Co2FeAl [#225] | RPA@PBEsol (remark: doubtful: it includes the strain energy of another functional's geometry) | energy of formation -0.34 eV per atom [measured: Co2FeAl (alloy, Pm-3m): formation enthalpy = -90 kJ/mol, or -0.2332 eV/atom (298 K, high-temperature direct synthesis calorimetry)]
Zn3Hg2S4Se [#119] | r2SCAN-L (remark: doubtful: it includes the strain energy of another functional's geometry) | energy of formation -0.60 eV per atom
CaB6 [#221] | LDA | energy of formation -0.40 eV per atom [measured: formation enthalpy = -28.6 kcal/mol (298 K)]
Pb3S2Te [P-3m1], P-3m1 order with 17% unlike pairs | HSE06 | energy of formation -0.50 eV per atom
TaPd4Au3 [#139] | PBEsol | energy of formation -0.28 eV per atom
Sn4H6Cl10Ge4 [#2] | rVV10 | energy of formation -0.47 eV per atom
Sc5SiTe4 [I4/m] | OFR2 (remark: doubtful: it includes the strain energy of another functional's geometry) | energy of formation -1.17 eV per atom
Mg5Ag3 [#65] | LAK (remark: doubtful: it includes the strain energy of another functional's geometry) | energy of formation -0.07 eV per atom
LiSr2AuO4 [P4/mmm] | vdW-DF-C09 | energy of formation -2.18 eV per atom
In7GaSb5As3 [P3m1] | SOGGA | energy of formation -0.03 eV per atom
Rh2Pt7 [#69] | PET-OMat-S (machine-learned potential) | energy of formation -0.01 eV per atom
84R-SiC [#160] | PET-OMat-S+D3(BJ) (machine-learned potential) | energy of formation -0.31 eV per atom [measured: SiC (cubic, beta, F-43m): formation enthalpy = -65.3 kJ/mol (298.15 K)]